First-principles data

AlGa3N4 (P-43m)
functional: GFN1-xTB (tight binding)
mean atomic volume: 13 Å^3/atom

KSbSe2 (No. 13)
functional: DFT (PBE)
mean atomic volume: 35 Å^3/atom
expt.: KSbSe2 (P-1): volume = 30.48 Å³/atom (diffraction)

Ga2AlN3 (No. 156)
functional: SevenNet-l3i5+D3(BJ) (machine-learned potential)
mean atomic volume: 11 Å^3/atom

PbZrBr6 (P312)
functional: r2SCAN+D3(BJ)
mean atomic volume: 35 Å^3/atom

body-centered cubic Ta
functional: EAM (force field)
mean atomic volume: 18 Å^3/atom
expt.: volume = 18.01 Å³/atom (diffraction)

Ga3AlAsP2Sb (No. 25)
functional: DFT (PBEsol)
mean atomic volume: 23 Å^3/atom

InGaScAlO6 (No. 8)
functional: DFT (PBE)
mean atomic volume: 12 Å^3/atom

Ni3Ga4 (No. 12)
functional: MACE-MPA-0 (machine-learned potential)
mean atomic volume: 15 Å^3/atom
expt.: Ni3Ga4 (Ia-3d): volume = 13.27 Å³/atom (diffraction)

3R-WS2 (No. 160)
functional: rev-vdW-DF2
mean atomic volume: 18 Å^3/atom
expt.: volume = 17.74 Å³/atom (diffraction)

Ag2CuSn (No. 11)
functional: DFT (PBEsol)
mean atomic volume: 17 Å^3/atom

zinc-blende SiGe
functional: CHGNet 0.3.0 (machine-learned potential)
mean atomic volume: 22 Å^3/atom

HfSnO4 (P21/m)
functional: DFT (PBE)
mean atomic volume: 12 Å^3/atom

CdSeO4 (No. 31)
functional: DFT-LDA
mean atomic volume: 13 Å^3/atom

eta-AuSn4 (No. 68)
functional: DFT (PBEsol)
mean atomic volume: 25 Å^3/atom
expt.: AuSn4 (Aea2): volume = 24.84 Å³/atom (diffraction)

GaAl4P5 (I-4)
functional: SevenNet-0 (machine-learned potential)
mean atomic volume: 21 Å^3/atom

alpha-quartz BeF2 (P3121)
functional: SevenNet-0 (machine-learned potential)
mean atomic volume: 12 Å^3/atom
expt.: volume = 11.21 Å³/atom (100 K, diffraction)

Al (Fm-3m)
functional: PET-MAD-S 1.6 (machine-learned potential)
mean atomic volume: 16 Å^3/atom
expt.: volume = 16.41 Å³/atom (diffraction)

Mg5SSe3Te (No. 44)
functional: DFT (PBE)
mean atomic volume: 27 Å^3/atom

In3Ga2P3As2 (No. 8)
functional: PET-MAD-S 1.6 (machine-learned potential)
mean atomic volume: 24 Å^3/atom

Ga2Al3As5 (No. 8)
functional: r2SCAN meta-GGA
mean atomic volume: 23 Å^3/atom

YLuNi2Sb2 (No. 115)
functional: r2SCAN meta-GGA
mean atomic volume: 21 Å^3/atom

Ba4Mg2In2SiGe3 (No. 42)
functional: PET-MAD-S 1.6 (machine-learned potential)
mean atomic volume: 31 Å^3/atom

Fe7Pd (No. 229)
functional: EAM (force field)
mean atomic volume: 12 Å^3/atom

In2Ga2AsSc3N8 (No. 6)
functional: r2SCAN meta-GGA
mean atomic volume: 14 Å^3/atom

TiMoSi4 (No. 22)
functional: MACE-MPA-0 (machine-learned potential)
mean atomic volume: 14 Å^3/atom

BaPbMoWO8 (No. 82)
functional: DFT (PBEsol)
mean atomic volume: 16 Å^3/atom

MgCdZn2Se3S (Cm)
functional: DFT-LDA
mean atomic volume: 23 Å^3/atom

3C-SiC
functional: GFN1-xTB (tight binding)
mean atomic volume: 11 Å^3/atom
expt.: volume = 10.35 Å³/atom (diffraction)

InAlO3 (No. 160)
functional: MACE-MPA-0 (machine-learned potential)
mean atomic volume: 11 Å^3/atom

HfZr3TiN5 (No. 44)
functional: DFT (PBEsol)
mean atomic volume: 11 Å^3/atom

Sc2TiSiO7 (Cm)
functional: MACE-MPA-0 (machine-learned potential)
mean atomic volume: 13 Å^3/atom

Ca3Ag3SbP2 (No. 189)
functional: r2SCAN meta-GGA
mean atomic volume: 22 Å^3/atom